Simulation summary

Compound & Space group & System & Method & Remark & Result & lab value \\
\hline
yttrium manganese oxide Y$_{2}$MnO$_{4}$ & #139 & - & r2SCAN+U & - & largest local moment 3.88 μ_B; saturation magnetization 0.00 T; min(E$_{non}$-FM) − E$_{FM}$ -49 meV per magnetic atom & - \\
magnesium vanadium oxide Mg$_{2}$V$_{2}$O$_{7}$ & #162 & - & r2SCAN & - & magnetic moment 0.0 μB/atom & - \\
TlAgCuF5 & C2/c & - & r2SCAN & - & density ρ 6.31 g/cm³; ΔE vs. competing phases 74 meV per atom; cohesive energy (E$_{coh}$) 3.33 eV per atom & - \\
DyAu6In & Pmm2 & no spin & PBE & - & shear modulus G 18 GPa; Young's modulus E 52 GPa & - \\
chromium tin oxide CrSnO$_{4}$ & #12 & - & r2SCAN+U & - & largest local moment 1.81 μ_B; saturation magnetization 0.36 T; min(E$_{non}$-FM) − E$_{FM}$ 3 meV per magnetic atom & - \\
ordered RbI$_{0.6}$Br$_{0.2}$Cl$_{0.2}$ & #44 & - & r2SCAN+rVV10 & - & ΔH$_{f}$ -1.9 eV per atom & - \\
ZnMn2O4 & I41/amd & - & PBE & - & magnetic moment 0.0 μB/atom & - \\
potassium cobalt manganese oxide K$_{2}$CoMnO$_{4}$ & #82 & - & r2SCAN & - & ΔH$_{f}$ -1.7 eV per atom & - \\
copper iron sulfide CuFe$_{2}$S$_{3}$ & #9 & - & r2SCAN & - & average volume per atom 19 A^3/atom & CuFe2S3 (Pnma): volume = 18.58 Å³/atom (diffraction) \\
Cs$_{2}$F$_{6}$Te & #160 & - & HSE06 & - & theoretical minimum direct energy gap 5.84 eV & - \\
BrCl$_{4}$CrTl$_{3}$ & #5 & - & r2SCAN+U+rVV10 & - & magnetic moment 0.0 μB/atom & - \\
β-NaFeO2-type CdGeN$_{2}$ & - & - & r2SCAN+D4 & - & density ρ 6.80 g/cm³; ΔE vs. competing phases -26 meV per atom & - \\
radium barium iodide RaBaI$_{3}$ & #36 & - & r2SCAN+rVV10 & - & density ρ 5.39 g/cm³; cohesive energy (E$_{coh}$) 3.51 eV per atom & - \\
strontium copper oxide Sr$_{2}$Cu$_{2}$O$_{5}$ & #39 & - & r2SCAN & - & density ρ 5.61 g/cm³; cohesive energy (E$_{coh}$) 4.59 eV per atom; electronic density of states at the Fermi level N(E$_{F}$) 0.395 per eV per atom & - \\
Cl$_{3}$NSe$_{2}$ & #2 & - & HSE06 & - & theoretical band gap E$_{g}$ 1.9 eV & - \\
AsN$_{2}$Th$_{2}$ & #164 & - & r2SCAN+rVV10 & the magnetic order is undecided & largest local moment 0.24 μ_B; saturation magnetization 0.00 T; unsigned degree of spin polarisation at E$_{F}$ 0.0 %; min(E$_{non}$-FM) − E$_{FM}$ -1 meV per magnetic atom & - \\
lithium iron molybdenum oxide Li$_{2}$Fe$_{3}$MoO$_{8}$ & #5 & - & r2SCAN+U & - & ΔH$_{f}$ -1.9 eV per atom & - \\
Cl$_{6}$NS$_{2}$Sb & #71 & - & r2SCAN+D4 & - & magnetic moment 0.0 μB/atom & - \\
sodium silver oxide NaAg$_{3}$O$_{2}$ & #72 & - & r2SCAN+rVV10 & - & density ρ 6.75 g/cm³; ΔE vs. competing phases -20 meV per atom; cohesive energy (E$_{coh}$) 3.29 eV per atom & - \\
ordered FeGa$_{0.5}$Al$_{1.5}$ & #99 & - & r2SCAN & - & shear modulus G 108 GPa; Young's modulus E 251 GPa & - \\
Ba4YMn3O12 & R-3m & - & r2SCAN+U & the magnetic order is undecided & largest local moment 2.54 μ_B; saturation magnetization 0.00 T; unsigned degree of spin polarisation at E$_{F}$ 0.0 %; min(E$_{non}$-FM) − E$_{FM}$ -4 meV per magnetic atom & - \\
lithium aluminum phosphide Li$_{3}$AlP$_{2}$ & #72 & - & G0W0 from r2SCAN & - & theoretical difference between the direct and fundamental G0W0 band gaps without excitonic effects 0.26 eV & - \\
Mn-Co-Pd compound Mn$_{2}$CoPd & #225 & - & r2SCAN & - & density ρ 8.49 g/cm³; cohesive energy (E$_{coh}$) 4.07 eV per atom; electronic density of states at the Fermi level N(E$_{F}$) 0.38 per eV per atom & - \\
iron telluride FeTe & #119 & - & r2SCAN & - & magnetic moment 0.0 μB/atom & - \\